Calculated properties

Task: estimate the LAK result for Ga2Al2P3As (space group Amm2).
Answer: theoretical smallest direct gap 2.188 eV

Q: What does WC give for Zn4Te3O (space group #8)?
A: The theoretical smallest direct gap is 0.905 eV.

Q: What does DFT (PBEsol) give for HScO2 (space group #31)?
A: The theoretical smallest direct gap is 4.469 eV.

Q: What does GW (G0W0 from PBE) give for HfO2 (hafnia) (space group #137)?
A: The theoretical smallest direct gap is 6.461 eV.
In experiments on HfO2 (monoclinic, P21/c), the smallest direct gap is 5.61 eV (powder, 300 K, diffuse reflectance).

Task: estimate the HSE06@PBE result for ordered SnS1.5Se0.5 (space group #156).
Answer: theoretical smallest direct gap 1.411 eV

Task: estimate the HSE06@PBE result for a sheet of BSb.
Answer: theoretical smallest direct gap 0.565 eV

Q: What does PBE+D3(BJ)+U give for ZnSnO2 (space group #99)?
A: The theoretical smallest direct gap is 1.924 eV.

Task: estimate the DFT (PBE) result for ordered AgCl0.5Br0.5 (space group #156).
Answer: theoretical smallest direct gap 1.137 eV

Task: estimate the GW (G0W0 from PBE) result for InS (indium monosulfide) (space group #194).
Answer: theoretical smallest direct gap 1.466 eV
In experiments on InS (β, orthorhombic), the smallest direct gap is 2.58 eV.

Task: estimate the HSE06@PBE result for GeSi5N8 (space group Pm).
Answer: theoretical smallest direct gap 5.622 eV

Task: estimate the rVV10 result for hexagonal GST-147 ((0001) plane strained biaxially by +2%, remaining dimensions unchanged) (remark: doubtful: the gap is so narrow that the bands may be crossed or inverted).
Answer: theoretical smallest direct gap 0.144 eV

Task: estimate the DFT (PBE) result for ordered W0.5Mo0.5S2 (space group #187) ((0001) plane strained biaxially by +1.5%, remaining dimensions unchanged).
Answer: theoretical smallest direct gap 1.366 eV
In experiments on unstrained W0.5Mo0.5S2 (alloy, P63/mmc), the smallest direct gap is 1.92 eV (80 K, reflectance).

Q: What does GW (G0W0 from PBE) give for BAlNP (space group #160) ((0001) plane strained biaxially by +2%, remaining dimensions unchanged)?
A: The theoretical smallest direct gap is 2.643 eV.

Task: estimate the vdW-DF-cx+U result for SrTiO3 (STO) (space group #160) (remark: doubtful).
Answer: theoretical smallest direct gap 2.575 eV
As measured, SrTiO3 (cubic perovskite) has a smallest direct gap of 3.75 eV (Γ-Γ).

Q: What does revPBE give for ZrSi2O6 (space group #5)?
A: The theoretical smallest direct gap is 5.737 eV.

Task: estimate the HSE06 hybrid DFT result for a freestanding sheet of TiBr2 (titanium dibromide) (uniaxial Δa/a0 = +2.4%, with a the shortest lattice vector).
Answer: theoretical smallest direct gap 0.738 eV

Q: What does HSE06 hybrid DFT give for NaSbSeTe (space group #156)?
A: The theoretical smallest direct gap is 0.598 eV.

Q: What does r2SCAN meta-GGA give for MnTiO3 (space group R3c)?
A: The theoretical smallest direct gap is 1.670 eV.

Q: What does WC give for Ca2MgHgN2I2 (space group Cmm2)?
A: The theoretical smallest direct gap is 0.830 eV.

Q: What does DFT (PBE) give for zinc blende gallium(III) arsenide?
A: The theoretical smallest direct gap is 0.151 eV.
Experiment gives it a band gap of 1.35 eV (ZnS type, 298 K).

Q: What does HSE06@PBE give for SiO2 (silicon dioxide) (space group #180) (+1.2% isotropic strain within the (10-10) plane)?
A: The theoretical smallest direct gap is 7.632 eV.
In the lab, unstrained SiO2 (P42/mnm) shows an optical gap of 8.75 eV (single crystal, 290 K, optical absorption threshold).

Task: estimate the PBE0@PBE result for BeF2 (beryllium fluoride) (space group #72).
Answer: theoretical smallest direct gap 11.35 eV

Task: estimate the HSE06 hybrid DFT result for ordered Cd0.5Hg0.5Se0.5Te0.5 (space group #156).
Answer: theoretical smallest direct gap 0.161 eV

Q: What does HSE06 hybrid DFT give for NaLaSn2O6 (space group #225) (under 12 GPa)?
A: The theoretical smallest direct gap is 4.022 eV.